Simulation summary

Compound	Space group	System	Method	Remark	Result	measured
BaGa2O3S	Imm2, no. 44	-	r2SCAN meta-GGA	-	depth of the self-trapped hole's level 1.65 eV; hole self-trapping energy 0.72 eV; depth of the level of a hole self-trapped on O 0.00 eV	-
Fe13Ni3	Amm2, no. 38	-	r2SCAN meta-GGA	-	formation energy 0.0 eV/atom	-
Tl2Hg3Se4	C2/c, no. 15	-	r2SCAN+rVV10	-	energy of the cheapest swap of two unlike atoms 0.77 eV	-
Ca2ZnP2	Cmc21, no. 36	(001) surface	r2SCAN meta-GGA	may be polar	surface energy 0.9 J/m2	-
LiNdSn2O6	Pmc21, no. 26	-	r2SCAN meta-GGA	-	shear modulus 75 GPa; Young's modulus 193 GPa	-
antifluorite Mg2Si	-	-	HSE06 hybrid DFT	-	complexity factor of the holes in HSE06 6.5; hole mass in HSE06, in the lightest direction 0.41 mₑ; hole mass in HSE06, in the heaviest direction 0.41 mₑ; least vertical distance from the holes' band to the next, near its edge, in HSE06 0.00 eV; assured complexity factor of the holes in HSE06 6.5; assured density-of-states mass of the holes in HSE06 1.43 mₑ	-
Li2ZrF6	P-31m	-	r2SCAN meta-GGA	-	bulk modulus 66 GPa	-
wurtzite-stannite Cu2CdGeS4	Pmn21	start: HSE06	G0W0 from HSE06	-	least direct gap by G0W0 from HSE06 1.59 eV; excess of the least direct gap over the band gap by G0W0 from HSE06 0.00 eV	band gap 2.05 eV (orthorhombic wurtzite-like, quoted from earlier experiment)
SbAsS3	Pnma	(103) surface	r2SCAN+rVV10	-	surface energy 0.2 J/m2	-
Cu3Au-type PdCu3	-	(111) surface	r2SCAN meta-GGA	-	work function 4.8 eV	-
InGa2Te3	C2/m, no. 12	-	r2SCAN+rVV10	-	density 5.48 g/cm³; energy above competing phases 18 meV/atom; cohesive energy 3.11 eV/atom	-
sudburyite (PdSb)	-	-	r2SCAN+rVV10	-	bulk modulus 121 GPa	-